Boltzmann equation in the hybrid HSE06 gives rhombohedral copper scandium telluride (CuScTe2) in No. 160 an off-diagonal fraction κOD/κL at 300 K from phonon Boltzmann transport at the HSE06 level of 1.90 %, a max/min LTC anisotropy at 300 K (DFT-HSE06 + BTE) of 1.34, a phonon thermal conductivity κph in the direction where it is lowest, from the Boltzmann equation with HSE06 at 300 K of 3.02 W/mK, a mean frequency-normalised phonon linewidth at 300 K from HSE06 Boltzmann transport of 2.72 % and a κl,avg (HSE06, T = 300 K) of 3.7 W/mK. r2SCAN predicts that orthorhombic Zn2NI in No. 62 has a crystal density of 5.69 g cm⁻³, an energy relative to competing phases of -54 meV per atom and an energy of cohesion of 2.57 eV per atom. phonons alone in r²SCAN, at 300 K gives 211 MAX phase Ti2AlC a r2SCAN electron mean free path at 300 K, including any spin-orbit correction of 15.7 nm and a resistivity due to electron-phonon scattering at 300 K of 11.14 μΩ cm. As measured, it has a resistivity of 36 μΩ cm (295 K). r2SCAN gives the (101) surface of Ni2Si in I4/mmm (no spin) a work function of 4.54 eV. Experimentally, Ni2Si (Pnma) has a work function of 4.9 eV. r2SCAN predicts that ReIr3 in P63/mmc has a volume per atom of 14.2 A^3/atom. the Boltzmann equation for a metal (on r²SCAN's electron-phonon coupling, with PBEsol's spin-orbit correction) gives hexagonal lead yttrium nitride (PbY3N2) in No. 194 a r2SCAN electron mean free path at 300 K, including any spin-orbit correction of 11.9 nm, a resistivity due to electron-phonon scattering at 300 K of 23.68 μΩ cm, a ρ(300 K) for 8 nm × 8 nm wire (r2SCAN, SOC-corrected where applicable) of 31.2 μΩ cm, a Drude relaxation time at 300 K (r2SCAN, with any spin-orbit correction) of 17.3 fs, a ratio of worst-direction to best-direction resistivity in r2SCAN, after any SOC correction of 13.84 and a minimum over directions of the phonon-limited resistivity ρ at 300 K (r2SCAN, with SOC correction if any) of 16.36 μΩ cm. r²SCAN+rVV10 predicts that an orthorhombic Cu2MgSiSe2S2(010) slab in No. 31 has an E_surf of 0.40 J/m². r²SCAN+rVV10 gives CuAu2SbTe4 in I-42m a calculated band gap of 0.00 eV. r2SCAN gives TiMo6Ru in P4/mmm a volume per atom of 15.5 A^3/atom. Boltzmann equation in r²SCAN predicts that rhombohedral ordered Hg0.5Zn0.5S in No. 160 has a fractional contribution of intermode tunnelling to κph at T = 300 K from the phonon Boltzmann equation in r2SCAN of 6.08 %, a κL anisotropy (max/min) at 300 K from the r²SCAN phonon BTE of 1.70, a lattice thermal conductivity along the least conductive direction at 300 K (BTE, r2SCAN) of 1.15 W/mK, a mean phonon Γ/ω at 300 K (r2SCAN BTE) of 4.75 % and a lattice thermal conductivity (κxx + κyy + κzz)/3 at 300 K in r2SCAN of 1.69 W/mK. r2SCAN gives tetragonal lanthanum copper antimonide (La4Cu3Sb8) in No. 121 a modulus of rigidity (G) of 33 GPa and an E of 85 GPa. r²SCAN+rVV10 gives orthorhombic calcium nickel oxide (CaNi4O6) in No. 63 a T_vis (daylight, 10 nm thick film) of 53 %, a plasmonic quality factor −ε1/ε2 at 633 nm of 0.00, a reflectance R at λ = 633 nm of 27 % and a 633 nm reflectivity contrast between light polarizations of 5 points.